Computed values

orthorhombic Cu4AgGa (Cmmm) / HSE06 hybrid DFT / calculated band gap Eg 0.00 eV
cubic metallic lead (Pb) (Im-3m), under uniaxial strain of -0.5% in the [001] direction / DFT (PBEsol) / D(E) averaged from about 0.2 eV below to about 0.2 eV above EF 0.574 states/eV per atom / mean magnitude of the group velocity on the Fermi surface 13.51 10⁵ m/s / strain energy per atom -0.253 meV/atom / uniaxial normal stress (compression negative) 0.318 GPa
tetragonal LaPt2Ge2 (I4/mmm) / AM05 / D(E) averaged from about 0.4 eV below to about 0.4 eV above EF 0.640 states/eV per atom
rhombohedral Sr8RuPtO12 (R-3) / MS0 / net magnetization 0.09 μB per atom
rhombohedral Mo3Te4 (R-3), +0.8% (11-20) biaxial strain / r2SCAN meta-GGA / strain energy per atom 0.471 meV/atom / mean in-plane normal stress in the tension-positive convention 0.382 GPa
CaLaPd2As2 (P-3m1), -0.75% biaxial strain in the (0001) plane / r2SCAN meta-GGA / lattice parameter along the a axis 4.280 Å / unit-cell parameter c 8.210 Å / ρ_calc 6.905 g/cm^3 / mean nearest-neighbour (NN) spacing 2.710 Å / minimum first-shell coordination distance d_min of Ca 3.166 Å / maximum first-shell bond length around calcium 3.221 Å
rhombohedral HfSTe (R-3m) / r2SCAN+rVV10 / formation energy from the elements -1.41 eV/atom
triclinic ordered Mo0.5W0.5Cr5 (P-1) / HSE06 hybrid DFT / calculated band gap Eg 0.00 eV
trigonal Al3In3Sb4As2 (P3m1) / DFT (PBEsol) / isotropic shear modulus μ (Hill approximation) 24.86 GPa / E_VRH 64.19 GPa / elastic stiffness coefficient c11 87.75 GPa / elastic stiffness coefficient c12 35.79 GPa / elastic stiffness coefficient c13 29.05 GPa / elastic stiffness coefficient c33 97.84 GPa
RhCo3Ni (Imm2) / DFT (PBEsol) / mean atomic volume 11.1 Å³ per atom
orthorhombic VFeIrNi (Pmmm), +1% (001) biaxial strain / DFT (PBEsol) (remark: doubtful) / net magnetization 0.41 μB per atom
Co5Pd3 (R3m) / DFT (PBEsol) / mean atomic volume 12.2 Å³ per atom
BiTaS4 (P2/m) / r2SCAN+D3(BJ) / isotropic shear modulus μ (Hill approximation) 25.46 GPa / E_VRH 61.84 GPa / Hill-averaged Poisson ratio 0.214
triclinic SrCaIrAuIn4 (P1), +2% (001) biaxial strain / r2SCAN meta-GGA / lattice parameter along the a axis 5.982 Å / unit-cell parameter b 8.804 Å / unit-cell parameter c 8.973 Å / ρ_calc 8.300 g/cm^3 / mean nearest-neighbour (NN) spacing 2.854 Å / minimum first-shell coordination distance d_min of Sr 3.100 Å
B2 ruthenium aluminide (Pm-3m), sheared by +3% between the [001] and [110] axes / LAK / calculated band gap Eg 0.00 eV; vs observed: unstrained RuAl (Pm-3m): band gap 0 eV (metallic, no gap)
hexagonal HfZr3Pb2As2 (P-6m2) / PET-OMat-S (machine-learned potential) / formation energy from the elements -0.63 eV/atom